compound & symmetry & system & functional & remark & result & experiment \\
\hline
cubic gallium arsenide & - & - & LAK & - & shear modulus (Hill average) 47.20 GPa; Young's modulus (Hill average) 114.7 GPa; elastic constant C11 111.5 GPa; elastic constant C12 44.97 GPa; elastic constant C44 59.70 GPa & shear modulus 46.6 GPa, Young's modulus 117 GPa, C11 118.1 GPa (zincblende, single crystal, pure), C12 53.8 GPa (zinc blende, 300 K), C44 59.4 GPa (zinc blende, 300 K) \\
cubic LuLaFe4 & F-43m & - & PET-OMat-S (machine-learned potential) & - & volume 16.4 Å³/atom & - \\
tetragonal KRbSeBr6 & P4_2/mmc & - & PBE & - & formation energy -1.00 eV/atom & - \\
trigonal HgZnSe2 & P3m1 & +2% uniaxial strain parallel to [0001] & PBEsol & - & volume 25.8 Å³/atom & - \\
graphite (carbon) & P6_3/mmc & (0001) plane strained biaxially by +3%, remaining dimensions unchanged & r²SCAN+rVV10 & - & mean distance to the nearest neighbour 1.460 Å; shortest distance from C to its first shell of neighbours 1.460 Å; longest distance from C to its first shell of neighbours 1.460 Å & - \\
orthorhombic Fe5Co2Pd2Ni & Amm2 & - & MACE-MPA-0 (machine-learned potential) & - & lowest optical phonon at the zone centre (negative if imaginary) -42.70 cm⁻¹ & - \\
Sn2GeSe6 & - & free-standing 2D crystal, +3% in-plane biaxial strain & PBEsol & - & lowest optical phonon at the zone centre (negative if imaginary) 57.38 cm⁻¹ & - \\
full-Heusler MnPd2Ge & - & - & r2SCAN & doubtful: it includes the strain energy of another functional's geometry & formation energy -0.43 eV/atom & - \\
C15 TaCo2 & - & - & PBEsol & - & density of states within about 0.2 eV of the Fermi level 1.431 states/eV per atom; spin polarisation near the Fermi level -22.77 %; largest spin moment on one atom 0.373 μB & - \\
hexagonal HfMoN2 & P-6m2 & - & r2SCAN & - & formation energy -1.03 eV/atom & - \\
cubic mercuric sulfate & F-43m & - & r2SCAN & - & density 3.286 g/cm³; mean distance to the nearest neighbour 1.588 Å; lattice constant a 8.432 Å; mean distance from the Hg site to its 4 nearest neighbours 2.181 Å & HgSO4 (Pmn21): density 6.5 g/cm³ \\
trigonal zinc silicon nitride & P3m1 & - & PBE & - & hole mass (harmonic mean over directions) 0.650 m_e & - \\
BiAlO3 & R3m & -0.75% uniaxial strain along [11-20] & PW91 & - & volume 11.4 Å³/atom & - \\
Mo3Se5S & - & sheet, +0.75% biaxial strain in its plane & HSE06 & - & calculated smallest direct gap 1.870 eV & - \\
B2 iron rhodium & - & - & SCAN & - & density of states within about 0.2 eV of the Fermi level 0.806 states/eV per atom; mean Fermi velocity 3.330 10⁵ m/s; spin polarisation near the Fermi level -80.89 %; largest spin moment on one atom 3.382 μB & ordered moment 3 μB (CsCl structure, for Fe, neutron scattering) \\
monoclinic In2ScAlO6 & Cm & -2% uniaxial strain parallel to [100] & LDA & - & mean electron effective mass 0.29 m_e & - \\
rhombohedral bismuth arsenide & R3m & at the lattice parameters of BiSb & PET-OMat-S (machine-learned potential) & without LO-TO splitting & highest zone-center phonon frequency 150 cm-1 & - \\
orthorhombic SnPbSi2Ge4 & Fmm2 & biaxially strained by -1.5% in the (001) plane & LDA & - & density of states within about 0.2 eV of the Fermi level 0.025 states/eV per atom; energy relative to the unstrained cell 4.189 meV/atom; mean in-plane stress, positive in tension -1.875 GPa & - \\
cubic WNi2Al & Fm-3m & - & PET-OMat-S (machine-learned potential) & - & volume 12.9 Å³/atom & - \\
chalcopyrite magnesium silicon nitride & - & - & MACE-MPA-0+D3(BJ) (machine-learned potential) & - & volume 10.5 Å³/atom & - \\
half-Heusler ScNiBi & F-43m & -2.4% biaxial strain in the (001) plane & SevenNet-0 (machine-learned potential) & - & volume 19.9 Å³/atom & - \\
Sr2Hg4CdTl & R-3m & - & WC & - & density of states within about 0.2 eV of the Fermi level 0.444 states/eV per atom & - \\
hexagonal HfSiC2 & P6_3mc & biaxially strained by +1.6% in the (0001) plane & GW (G0W0@PBE) & - & calculated band gap 1.52 eV & - \\
WSTe & - & free-standing 2D crystal, -0.5% in-plane biaxial strain & PBE0@PBE & - & calculated band gap 2.46 eV & - \\